First-principles data

TiSi3O8 (P3, no. 143), S-on-O substitution (site 3 of 4), 1 of 24 replaced by HISS → computed widest gap near the Fermi level 5.123 eV, computed gap between filled and empty levels 5.123 eV
In5Ga3N8 (Pm, no. 6), Al-on-In substitution (site 3 of 5), 1 of 10 replaced by r2SCAN+D3(BJ)-ATM → computed widest gap near the Fermi level 0.770 eV, computed gap between filled and empty levels 0.770 eV
Mg2Pb5S4Se3 (R3m, no. 160) by EV93 → computed widest gap near the Fermi level 0.815 eV, computed gap between filled and empty levels 0.815 eV
MgY2S4 (Cmc2_1, no. 36), neutral vacant Y site (6-fold site), 28 atoms/cell by GGA-PBEsol (remark: doubtful: the moment doesn't fit the electron count, so bands are partly filled on this k-mesh) → computed widest gap near the Fermi level 1.194 eV, computed gap between filled and empty levels 0.000 eV [experimental value: undoped MgY2S4 (phase not stated): band gap 2.38 eV (monoclinic)]
CaSnN2 (R-3m, no. 166), neutral vacant Sn site, 28 atoms/cell by PBEsol+D3(BJ) → computed widest gap near the Fermi level 1.296 eV, computed gap between filled and empty levels 0.000 eV [experimental value: undoped CaSnN2 (R-3m): band gap 2.3 eV (UV-vis diffuse reflectance)]
Ag2HPO4 (P3112), Pt substituting for Ag (5-fold site), 1 in 6 by HSE → computed widest gap near the Fermi level 1.253 eV, computed gap between filled and empty levels 1.137 eV, net spin moment of the cell 1 μB, largest spin moment on one atom 0.353 μB
Rb2HgGeSe4 (I-4, no. 82) by MS0 → computed widest gap near the Fermi level 1.404 eV, computed gap between filled and empty levels 1.404 eV
Hg2Zn3Te5 (Cm, no. 8), Li-on-Hg substitution (site 1 of 2), 1 of 6 replaced by HSE → computed widest gap near the Fermi level 1.203 eV, computed gap between filled and empty levels 0.000 eV
scheelite-type BaMoO4, Ru-on-Mo substitution, 1 of 8 replaced by r²SCAN → computed widest gap near the Fermi level 1.715 eV, computed gap between filled and empty levels 1.251 eV [experimental value: undoped BaMoO4 (I41/a): band gap 4.43 eV (Urbach fit of absorption edge)]
RuSe2 (Pa-3, no. 205) by HSE06@PBE → computed widest gap near the Fermi level 1.166 eV, computed gap between filled and empty levels 1.166 eV [experimental value: band gap 0.9 eV]
Cu2CdSiS4 (Pmn2_1, no. 31), Pt-on-Si substitution, 1 of 4 replaced by HSE → computed widest gap near the Fermi level 0.962 eV, computed gap between filled and empty levels 0.663 eV [experimental value: undoped Cu2CdSiS4 (orthorhombic, Pmn21): band gap 2.45 eV]
Ba2LaFeO6 (Fm-3m), Rb substituting for Ba, 1 in 8 by r²SCAN (remark: not the ground state; doubtful) → computed widest gap near the Fermi level 1.081 eV